DFT results

Ca2AuB (R3m)
functional: r2SCAN
resistivity times mean free path, ρλ (in the basal plane): 15.52 10⁻¹⁶ Ω m²

CdAs2 (I4122)
functional: PBEsol
lattice constant a: 7.959 Å
lattice constant c: 4.672 Å
density: 5.885 g/cm³
mean distance to the nearest neighbour: 2.533 Å
shortest distance from As to its first shell of neighbours: 2.453 Å
longest distance from As to its first shell of neighbours: 2.692 Å
measured: a = 7.954, c = 4.678 Å, density 5.8 g/cm³ (tetragonal)

Ga5AlN4As2 (P3m1), on the lattice of Ga5AlN4P2
functional: BEEF-vdW
density of states within about 0.4 eV of the Fermi level: 0.107 states/eV per atom

AlGa2CuIr2Ti3 (Amm2)
functional: r2SCAN
volume: 14.7 Å³ per atom

AlAgMg2Se4 (I-42m)
functional: r2SCAN
mean electron effective mass: 0.19 electron masses

HgGeS (P3m1)
functional: HSE06
calculated smallest direct gap: 1.693 eV

CdMgTe2 (R3m)
functional: r2SCAN0
calculated band gap: 3.12 eV

SrBi2O4 (C2/m)
functional: HSE06+BSE
refractive index at 589 nm with excitons: 2.353

TaHf3C2N2 (P4/mmm), at the lattice parameters of Hf3ZrC2N2
functional: PBEsol
resistivity from phonons at 300 K (in the basal plane): 26.42 μΩ cm
resistivity from phonons at 300 K (along c): 24.84 μΩ cm
electron-phonon coupling constant λ: 0.858
electrons' mean free path at 300 K: 4.239 nm

Be2SeTe (I-42d)
functional: PBEsol
lattice constant a: 5.370 Å
lattice constant c: 10.72 Å
density: 4.826 g/cm³
mean distance to the nearest neighbour: 2.284 Å
mean distance from Be to its 4 nearest neighbours: 2.327 Å

Zn2Mg3O5 (R-3m)
functional: PBEsol
elastic Debye temperature: 675.2 K

PtPd3Mn4 (P4/mmm)
functional: PBEsol
remark: not the ground state
net magnetic moment: 2.20 μB per atom

Au2Ge2BiSb (Pm), -1% uniaxial strain along [001]
functional: HSEsol
remark: doubtful: it relaxed to a cell whose proportions differ from the given one's by over 8%
density of states within about 0.2 eV of the Fermi level: 0.384 states/eV per atom
energy relative to the unstrained cell: 0.676 meV/atom
uniaxial stress, positive in tension: -0.616 GPa

RhMgTlI6 (P312)
functional: revPBE0
volume: 41.4 Å³ per atom

Au2SiSe3 (Cmc21)
functional: PBEsol
remark: without LO-TO splitting
highest zone-center phonon frequency: 429 cm⁻¹

InHg2KSe4 (I222)
functional: HSE06
mean electron effective mass: 0.27 electron masses

NbZn2Ga (P4/mmm), -1.5% uniaxial strain along [100]
functional: PBEsol
remark: without LO-TO splitting
highest zone-center phonon frequency: 260 cm⁻¹

delafossite InCuO2 (R-3m), shear strain of +3.6% between the [0001] and [1-100] directions
functional: r2SCAN
remark: without LO-TO splitting
highest zone-center phonon frequency: 670 cm⁻¹
measured: unstrained InCuO2 (3-layer polytype, R-3m): highest zone-centre phonon 678 cm⁻¹ (powder, Raman)

GeTiO4 (Cc)
functional: SevenNet-0 (machine-learned potential)
lowest optical phonon at the zone centre (negative if imaginary): 22.94 cm⁻¹

Al2CaO4 (P21/m), +1.2% axial strain in the [100] direction
functional: r2SCAN
energy relative to the unstrained cell: 1.835 meV/atom
uniaxial stress, positive in tension: 4.713 GPa

In2AgNi3Au2 (C222)
functional: HSE06
calculated band gap: 0.00 eV

CoLa6O12 (R-3)
functional: PBEsol+SOC
net magnetic moment: 0.16 μB per atom

BaCoIrAs2 (F222)
functional: PBEsol
remark: doubtful: it relaxed to a cell whose proportions differ from the given one's by over 8%
volume: 19.8 Å³ per atom

B5P2AsSb2 (C2)
functional: PET-OMat-S (machine-learned potential)
elastic Debye temperature: 628.3 K

K2NaGaI4 (P2/m)
functional: PBEsol
remark: doubtful
mean electron effective mass: 0.48 electron masses

Sn4SSeTe2 (R-3m), at 1.5 GPa
functional: LDA
lowest optical phonon at the zone centre (negative if imaginary): 13.64 cm⁻¹

Cu2BaGeS3Se (P1), ε_biax = +2% in the (100) plane, all other strains zero
functional: HSE06
calculated smallest direct gap: 2.026 eV

NbTiSr2O6 (I4/m)
functional: HSE06
density of states within about 0.2 eV of the Fermi level: 0.166 states/eV per atom

ZnCdMg2O4 (R-3m), +2% axial strain in the [0001] direction
functional: PBEsol
volume: 10.4 Å³ per atom

Sn5SSe3Te (R3m), +1.5% axial strain in the [0001] direction
functional: LDA
energy relative to the unstrained cell: 0.902 meV/atom
uniaxial stress, positive in tension: 0.756 GPa

MgSnO3 (P21/m)
functional: MACE-MPA-0+D3(BJ) (machine-learned potential)
volume: 13.8 Å³ per atom

InAl2Ag3Zr6 (Cmmm)
functional: r2SCAN
calculated band gap: 0.00 eV